* Zn5S2SeTe2 (space group Cm, no. 8): HSE12 calculated minimum direct energy gap 2.260 eV
* ordered GaTe0.5Se0.5 (space group P3m1, no. 156), two-dimensional crystal, layer count 2: PBE0@PBE calculated minimum direct energy gap 2.327 eV [lab value: GaTe0.5Se0.5 (alloy, monoclinic, C2/m): band gap 1.8 eV (nanostructure, photoluminescence)]
* Hf3Zr2S5Se5 (space group Cm, no. 8), two-dimensional crystal, layer count 2: HSE06+D3(BJ) calculated minimum direct energy gap 1.421 eV
* CdO (cadmium monoxide), (110)-oriented film, ~11 Å thick, outermost Cd replaced by Mg: HSE03 calculated minimum direct energy gap 2.216 eV
* Pb2SnSTe2 (space group P-3m1, no. 164), (11-20) surface plane, 4.4 Å thick layer: HSE06 calculated minimum direct energy gap 1.755 eV
* ordered Cd0.5Hg0.5S (space group P-4m2, no. 115), (100) surface plane, 10.4 Å thick layer: HSE06 calculated minimum direct energy gap 1.799 eV
* In3As2Sb (space group Cmc2_1, no. 36), (110) surface plane, 4.3 Å thick layer: HISS calculated minimum direct energy gap 2.671 eV
* K5AuCl4 (space group C2/m), (010) surface, 4.4 Å film: optPBE-vdW calculated minimum direct energy gap 3.253 eV
* MgLaNO (space group Pca21), (100) surface, 5.7 Å film: AM05 calculated minimum direct energy gap 2.212 eV
* Ga2STe2 (space group Imm2, no. 44), (100) surface plane, 10.3 Å thick layer: HSEsol+SOC calculated minimum direct energy gap 2.272 eV
* hafnium zirconium tin sulfide Hf2ZrSnS8 (space group C2/m, no. 12), two-dimensional crystal, layer count 3: HSE06+D3(BJ) calculated minimum direct energy gap 2.071 eV, directionally averaged hole effective mass (harmonic mean) 2.268 m0
* La4Bi2AsN2 (space group C2/m, no. 12), (010) surface plane, 8.3 Å thick layer: HSE06 calculated minimum direct energy gap 0.389 eV
* copper palladium bismuth selenide CuPdBiSe3 (space group P2_12_12_1, no. 19), (010) surface plane, 7.9 Å thick layer: HISS calculated minimum direct energy gap 0.940 eV
* CdS (cadmium monosulfide) (space group R3m, no. 160), (11-20) surface plane, 8.2 Å thick layer: HSEsol calculated minimum direct energy gap 2.648 eV [lab value: bulk CdS (P63mc): band gap 2.5 eV]
* AgAlO2 (silver aluminium oxide) (space group I-42d, no. 122), (110) surface plane, 7.0 Å thick layer: HISS calculated minimum direct energy gap 3.735 eV
* calcium gold bismuth selenide CaAuBiSe3 (space group P2_1/m, no. 11), (010) surface plane, 4.0 Å thick layer: HLE17 calculated minimum direct energy gap 1.789 eV
* KC2N5H4O6 (space group P1): rVV10 calculated minimum direct energy gap 2.415 eV
* RaCd2P2 (space group P-3m1), (11-20) surface, 6.6 Å film: BEEF-vdW calculated minimum direct energy gap 0.418 eV
* cubic barium calcium tungsten oxide, (110) surface plane, 8.9 Å thick layer: r2SCAN+rVV10 calculated minimum direct energy gap 2.749 eV [lab value: bulk Ba2CaWO6 (I4/m): band gap 3.6 eV (powder, diffuse reflectance)]
* BiPO4 (bismuth orthophosphate) (space group Cmcm, no. 63), (100) surface plane, 3.5 Å thick layer: TM calculated minimum direct energy gap 3.360 eV
* Mg6S5Se (space group C2/m, no. 12), (010) surface plane, 5.5 Å thick layer: HSE12s calculated minimum direct energy gap 1.561 eV
* Zn3SSe2 (space group Cc, no. 9), (010) surface plane, 5.9 Å thick layer: PBEsol calculated minimum direct energy gap 2.036 eV
* strontium tin arsenide SrSn2As2 (space group R-3m, no. 166), (11-20) surface plane, 4.2 Å thick layer: r²SCAN calculated minimum direct energy gap 0.280 eV
* cesium lithium bismuth bromide CsLi2BiBr6 (space group R-3, no. 148): HSE06 calculated minimum direct energy gap 4.277 eV, directionally averaged hole effective mass (harmonic mean) 2.498 m0
* GaAs (gallium monoarsenide) (space group P4_2/mnm, no. 136), (100) surface plane, 17.3 Å thick layer: HSE06 calculated minimum direct energy gap 1.643 eV [lab value: bulk GaAs (cubic, F-43m): band gap 1.42 eV (direct)]
* MgY2HfO6 (space group P21/c): HSE06 calculated minimum direct energy gap 6.762 eV
* MgSnN2 (magnesium tin nitride) (space group I-42d, no. 122), (110) surface plane, 8.5 Å thick layer: HSE06 calculated minimum direct energy gap 1.835 eV [lab value: bulk MgSnN2 (alloy, Fm-3m): band gap 2.3 eV]
* Bi2SeO6 (space group Ccce, no. 68), (110) surface plane, 8.0 Å thick layer: HSE06 calculated minimum direct energy gap 4.033 eV
* Al4NP3 (space group R3m, no. 160), (11-20) surface plane, 7.4 Å thick layer: HSE06 calculated minimum direct energy gap 2.515 eV
* Ga6PAs5 (space group Cm): PBEsol calculated minimum direct energy gap 0.637 eV
* Na3H2I (space group Immm, no. 71): PBEsol calculated minimum direct energy gap 3.778 eV
* magnesium zinc phosphide MgZn2P2, (11-20)-oriented film, thickness: approx. 8 Å, indexing: ordered cell, substitution: Be for outermost Zn: HISS+SOC calculated minimum direct energy gap 2.223 eV